1. Zr4TiIn (space group P4/mmm): DFT-r2SCAN mean density of states in a window of roughly ±0.2 eV centred on E_F 1.148 states/eV per atom
2. ZrZnGa2 (space group P4/mmm), at 1.5 GPa: SG4 mean density of states in a window of roughly ±0.2 eV centred on E_F 0.234 states/eV per atom, ⟨v_F⟩ 9.327 10⁵ m/s
3. SrLa2Se2F4 (space group I4/mmm): DFT-HSE06 calculated bandgap 2.22 eV
4. La2Ni2Sn (space group Immm), on the lattice of La2Pd2Sn: r2SCAN+rVV10+SOC calculated bandgap 0.00 eV
5. Rh2PtCoAl4 (space group R-3m): DFT-r2SCAN cell volume per atom 13.2 Å³/atom
6. HfZrS2Se2 (space group Cm): PET-MAD-S 1.6+D3(BJ) (machine-learned potential) (remark: without LO-TO splitting) maximum zone-center phonon frequency (no LO-TO splitting) 303 cm^-1
7. Cu2ZrS3 (space group C2/m): DFT-HSE06 formation energy -1.05 eV atom⁻¹
8. Ti4Cu (space group I4/mmm): r2SCAN+SOC calculated bandgap 0.00 eV
9. Ag3NbS2TeSe (space group Cm), +2% biaxial strain in the (001) plane, other dimensions held: DFT-HSE06 calculated bandgap 2.06 eV
10. ordered Mg0.5Zn0.5O (space group P-6m2), at 8 GPa: DFT-PBEsol calculated bandgap 1.33 eV [lab value: Mg0.5Zn0.5O (alloy, P63mc): band gap = 4.5 eV (film)]
11. Y3GaAl2N6 (space group P3m1): DFT-r2SCAN formation energy -1.27 eV atom⁻¹
12. ScGe2SbTe5 (space group Cm): optB88-vdW (remark: doubtful) calculated minimum direct band gap 0.468 eV
13. Ca3PBr3 (space group Pm-3m), -1% uniaxial strain along [001]: DFT (LDA) cell volume per atom 26.4 Å³/atom
14. KZn2BSe3Cl2 (space group R32): HSE06+BSE exciton binding energy (lowest direct state) 0.570 eV, first bright exciton energy E_X 2.971 eV, 589 nm refractive index with excitonic contributions included 2.325
15. TiVGe (space group P4/nmm): PBEsol+DMFT largest persistent d-electron local moment in the paramagnet 0.153 μB, maximum equal-time d-shell moment 1.848 μB, quasiparticle mass enhancement 1.236
16. CaAg2S4 (space group I41/a): DFT-PBEsol compression modulus 56 GPa